DFT results

Q: What does HSE06 give for Mg4CdHgZn2Se8 (Pm)?
A: The calculated band gap is 1.85 eV.

Q: What does r²SCAN give for MoSi<sub>2</sub> (P4/mmm) (on the lattice of FeSi2)?
A: The calculated band gap is 0.00 eV.

Q: What does LDA give for InCuTiCl6 (P312) (+1.5% biaxial strain in the (0001) plane)?
A: The calculated band gap is 0.43 eV.

Task: estimate the HSE12 result for SrCd<sub>5</sub>Se<sub>6</sub> (C2/m).
Answer: calculated band gap 1.64 eV

Q: What does HSE06 give for InGa3PBi3 (Pmm2)?
A: The calculated band gap is 0.00 eV.

Task: estimate the HSE06 result for In<sub>2</sub>GaBP<sub>4</sub> (Aem2).
Answer: calculated band gap 1.26 eV

Q: What does PBEsol give for Ru<sub>4</sub>Co<sub>2</sub>PdNi (Amm2) (on the lattice of Fe4Co2PdNi)?
A: The calculated band gap is 0.00 eV.

Q: What does PBEsol give for W<sub>3</sub>Mo<sub>2</sub>N<sub>5</sub> (Cm) (+0.5% biaxial strain in the (001) plane)?
A: The calculated band gap is 0.00 eV.

Q: What does DD-r²SCANH give for K2CaPbI6 (Fm-3m)?
A: The calculated band gap is 4.86 eV.

Task: estimate the LDA result for SiC (P-4m2) (+1% biaxial strain in the (001) plane).
Answer: calculated band gap 0.00 eV
Experimentally, unstrained SiC (2H, P63mc) has a band gap of 3.33 eV.

Q: What does SOGGA give for Sc4AsSb2Bi (P2/m) (at 1.5 GPa)?
A: The calculated band gap is 0.00 eV.

Q: What does r²SCAN give for BiO<sub>2</sub> (C2/c) (-3% biaxial strain in the (100) plane)?
A: The calculated band gap is 1.71 eV.
Experiment gives unstrained BiO2 (C2/c) a band gap of 2.0 eV (powder).

Task: estimate the vdW-DF3-opt1 result for Mg<sub>2</sub>AsP<sub>7</sub> (P1) (-3% uniaxial strain along [001]).
Answer: calculated band gap 0.31 eV

Task: estimate the HSEsol result for C<sub>3</sub>H<sub>3</sub>BrN<sub>2</sub>S<sub>3</sub> (P2<sub>1</sub>/m) (-1.5% biaxial strain in the (001) plane).
Answer: calculated band gap 2.17 eV

Q: What does HISS give for Sr2WTiO6 (C2/m) (-0.8% uniaxial strain along [100])?
A: The calculated band gap is 0.00 eV.

Q: What does r²SCAN+rVV10 give for YBrClI (P-1) (+1% uniaxial strain along [010])?
A: The calculated band gap is 2.96 eV.